Calculated properties

1. Hf1 O8 Ti2 Zr1 in P1: GGA-PBEsol volume per atom 10.8 Å³/atom
2. orthorhombic OsB₂ (100) surface in Pmmn, 7.2 Å film: PET-OMAD-S (machine-learned potential) surface energy per unit area 2.73 J m-2
3. B3 H3 K1 in Fm3̄m, K-site Cs, 1 in 8: PBE0@PBE calculated largest energy gap near the Fermi level 6.506 eV, calculated energy separation between the highest filled and lowest empty states 6.506 eV
4. S3 Se1 Sn2 in P3m1: PBE+D3(BJ) length of lattice vector a 3.706 Å, c-axis length 11.75 Å
5. Cu2 S3 Sn1 in Cc: MACE-MPA-0 (machine-learned potential) volume per atom 20.4 Å³/atom [experiment: volume 20.11 Å³/atom (diffraction)]
6. Ga2 S1 Se1 in P3m1, two-dimensional crystal, 2 layers: MACE-MPA-0+D3(BJ) (machine-learned potential) cleavage energy 0.36 J m-2
7. N2 Sn1 Zn1 (100) surface in Pca2₁, 11.8 Å film: GGA-PBE average distance from each atom to its closest neighbor 2.014 Å, film thickness measured between the outermost atomic centers 9.834 Å, shortest nearest-neighbor distance 1.904 Å
8. N3 Sc2 Y1 (110) surface in I4/mmm, 9.3 Å film: GGA-PBE density of states N(E) averaged over approximately EF ± 0.2 eV 0.015 states/eV per atom